ScTaO4 [P21/c] / hybrid DFT (HSE06) / calculated direct band gap 4.209 eV / harmonic mean of the directional hole effective masses 2.377 mₑ
Nb5Pb3 [Cmmm] / hybrid DFT (HSE06) / DOS near E_F (about ±0.2 eV) 0.551 states/eV per atom
La3AuS6 [P-1], -2.4% biaxial strain in the (001) plane / PET-OMat-S (machine-learned potential) / min. optical phonon freq. at Γ (imag. as negative) 37.04 cm-1
ScTiP2 [R-3m] / r²SCAN+D3(BJ) / mean atomic volume 16.6 A^3/atom
Ge3SbGaTe6 [R3m] / r²SCAN+rVV10 / mean atomic volume 28.2 A^3/atom
digallium pentatelluride [I4/m], (001) in-plane biaxial strain of +2.4% / WC / calculated direct band gap 0.884 eV [experiment: Ga2Te5 (I4/m): smallest direct gap = 1.36 eV (film, optical absorption corrected for scattering)]
AgAl3 [Pmmm] / DFT (LDA) / min. optical phonon freq. at Γ (imag. as negative) 95.67 cm-1
ZnInGaTe4 [I-4] / DFT-PBEsol / bulk modulus K 33 GPa